First-principles data

tetragonal NiCo₃Ta₈ (P422) | PBE | density 14.93 g/cm³ | mean distance to the nearest neighbour 2.564 Å | lattice constant a 6.152 Å | lattice constant c 4.947 Å | mean distance from Co to its 10 nearest neighbours 2.588 Å | mean distance from Ni to its 10 nearest neighbours 2.600 Å
GaAl₅N₆, (10-10) slab, thickness ≈ 9 Å, indexed as {11-20} in the underlying hexagonal cell, Sc substituted for the outermost Al | optB88-vdW | calculated band gap 2.09 eV
sinoite (disilicon dinitride oxide), (110) slab, 4.7 Å thick film | RPBE | ionization energy 6.68 eV
trigonal AlGaSeS (P3m1) | r²SCAN+D3(BJ) | calculated widest gap near the Fermi level 1.573 eV | calculated gap between filled and empty levels 1.573 eV
ZnAl2P2I2 (Fmm2), sheet, 1 layer | PBE+D3(BJ) | energy of formation -0.31 eV/atom
AlB5N6 (R3), neutral B vacancy (site 1 of 3), 48-atom cell | PBEsol | mean outward shift of the defect site's first shell of neighbours 0.138 Å | largest shift of a host atom 0.369 Å
ilmenite-type lithium metaarsenate, Ge_As, 1 out of 8 | LDA | net spin moment of the cell 0.998 μB | largest spin moment on one atom 0.079 μB
monoclinic ordered Sn₀.₅Ge₀.₅Se (P2₁/m) | GLLB-SC | hole mass (harmonic mean over directions) 0.267 m_e
antifluorite sodium telluride(111) surface, 8.2 Å thick film | LDA | surface energy 0.24 J/m2
monoclinic Al₆MoTi(010) surface (C2/m), 3.8 Å thick film | PBE | calculated band gap 0.00 eV
2H-gallium(II) sulfide | PBE+D3(BJ) | volume 21.5 Å³/atom; vs lab value: volume 21.57 Å³/atom (diffraction)
α-titanium(0001) surface (P6₃/mmc), 15.8 Å thick film | LDA | density of states within about 0.2 eV of the Fermi level 1.343 states/eV per atom
orthorhombic germanium selenide, 2D slab, 4-layer stack | revPBE | ionization energy 4.41 eV; vs lab value: GeSe (orthorhombic (GeS-type, Pnma)): ionisation energy 5.47 eV (photoemission)
body-centered cubic tantalum | r2SCAN | volume 18.2 Å³/atom; vs lab value: volume 18.01 Å³/atom (diffraction)
ZrW2 (Fd-3m) | revTPSS | density of states within about 0.4 eV of the Fermi level 0.489 states/eV per atom
alpha-germanium monosulfide, 2D slab, number of layers: 1 | rev-vdW-DF2 | calculated band gap 1.58 eV; vs lab value: GeS (Pnma): band gap 1.6 eV (nanostructure, 60 layers, absorption edge)